Computed values

rock-salt CaO [#225]; SCAN; bulk modulus 119 GPa [lab value: bulk modulus = 117 GPa]
tetragonal BaCuSF [#129]; PBE+D3; calculated least direct gap 1.60 eV [lab value: band gap = 3.2 eV (optical measurement)]
rhombohedral LaAlO3 [R-3c]; r2SCAN; elastic constant C33 409 GPa; elastic constant C44 123 GPa; elastic constant C66 110 GPa [lab value: C33 = 411 GPa (Brillouin scattering and ultrasound), C44 = 121 GPa (Brillouin scattering and ultrasound), C66 = 93 GPa (Brillouin scattering and ultrasound)]
orthorhombic IrSe2 [#62]; HSE06; formation energy -0.49 eV per atom
orthorhombic V2C [#60]; optB86b-vdW; volume 10.8 Å³ per atom [lab value: volume = 10.99 Å³/atom (diffraction)]
orthorhombic PbCuAsS3 [#31]; revTPSS; volume 22.2 Å³ per atom [lab value: volume = 22.44 Å³/atom (diffraction)]
tetragonal BiOI [#129], cell and ions relaxed in r2SCAN+rVV10; HSE06; calculated least direct gap 2.63 eV [lab value: smallest direct gap = 1.94 eV (298 K, optical absorption)]
β-K2SO4-type Tl2SeO4; r2SCAN0 (remark: it relaxed far from the starting structure); formation energy -0.89 eV per atom [lab value: formation enthalpy = -635.8 kJ/mol, or -0.9414 eV/atom (298.15 K, solubility measurements)]
monoclinic WO3 [P21/c]; PBE; calculated least direct gap 1.35 eV [lab value: smallest direct gap = 3.5 eV (direct optical gap, photoelectrochemical)]
DyVO4 [I41/amd]; SCAN; isotropic shear modulus 53.3 GPa; isotropic Young's modulus 143 GPa; isotropic Poisson's ratio 0.340; elastic constant C11 264 GPa; elastic constant C12 55.8 GPa; elastic constant C13 97.5 GPa [lab value: C11 = 242 GPa (tetragonal I4_1/amd, 298 K, Brillouin scattering), C12 = 50 GPa]
monoclinic InSb2Se4Br [#12]; rVV10; formation energy -0.40 eV per atom
orthorhombic CsYCdSe3 [#63], cell and ions relaxed in r2SCAN+rVV10; G0W0 from HSE06; calculated least direct gap 3.91 eV [lab value: optical gap = 2.54 eV (for light along the 11.1 Å axis, at an unstated temperature, by optical absorption, on a single crystal)]
zinc-blende GaP; HSEsol; highest phonon at Γ with LO-TO splitting 408 cm⁻¹; LO phonon at Γ 408 cm⁻¹ [lab value: zone-centre LO phonon = 401.9 cm⁻¹]
orthorhombic Bi2S3; r2SCANh; lattice constant a 11.627 Å; lattice constant b 3.987 Å; lattice constant c 11.192 Å [lab value: a = 11.322 Å (powder X-ray diffraction, on the paper's own axes)]
buetschliite (K2Ca(CO3)2); PBE+D3, Reuss's bound, as under hydrostatic pressure; bulk modulus 44 GPa [lab value: bulk modulus = 46.9 GPa (single crystal, 295 K, single-crystal and powder synchrotron XRD in a diamond anvil cell)]
rhombohedral Li2WO4 [#148]; r2SCAN; cohesive energy 5.62 eV per atom
413 MAX phase AlTi4N3; r2SCAN+rVV10; bulk modulus 216 GPa [lab value: bulk modulus = 216 GPa (MAX phase)]
cubic ScF3 [#221]; PBE+D3; lattice constant a 4.049 Å [lab value: a = 4.011 Å (ReO3 type, 298 K)]
monoclinic LiYbW2O8 [#13]; r2SCANh; calculated least direct gap 3.18 eV
kosmochlor (NaCrSi2O6); revPBE; spin moment of Cr 2.39 μB [lab value: ordered moment = 2.3 μB (for Cr)]
orthorhombic YNiAl2 [#63]; PBE0; formation energy -0.72 eV per atom
orthorhombic Cs2HgCl4 [#62]; HSE06; formation energy -1.56 eV per atom
KLuW2O8 [C2/c]; BEEF-vdW; lattice constant a 10.882 Å; lattice constant b 10.354 Å; lattice constant c 7.684 Å; cell angle β 131.25 degrees [lab value: a = 10.576, b = 10.214, c = 7.487 Å (single crystal, single-crystal X-ray diffraction, on the paper's own axes)]
B20 FeGe; PBE0; calculated band gap 0.00 eV [lab value: band gap = 0 eV (a metal, no gap)]